Computed values

According to DFT (r2SCAN), Pt(CN)2 [Cm] has a formation enthalpy of 0.2 eV/atom.

According to r²SCAN+rVV10, ScI2Cl [Immm, orthorhombic] has a formation enthalpy of -1.7 eV/atom.

According to DFT (r2SCAN), BaSi8 [P-3m1, trigonal] has a formation enthalpy of -0.1 eV/atom.

At the hybrid DFT (HSE06) level, gamma-KNO3 shows a formation enthalpy of -1.0 eV/atom. Experimentally, KNO3 (Pnma) has a formation enthalpy of -494.5 kJ/mol (298.15 K, National Bureau of Standards evaluation of thermochemical measurements).

According to DFT (r2SCAN), AgP2 [P21/c] has a formation enthalpy of -0.1 eV/atom. Measurements on it find a formation enthalpy of -10.7 kcal/mol, or -0.155 eV/atom (298 K).

At the DFT (r2SCAN) level, Li2ThF6 [Fm-3m, cubic] shows a formation enthalpy of -3.7 eV/atom.

At the r²SCAN+rVV10 level, PtTl2Bi2 [P4bm] shows a formation enthalpy of -0.1 eV/atom.

According to r²SCAN+rVV10, TlPd2S3 [R-3m] has a formation enthalpy of -0.4 eV/atom.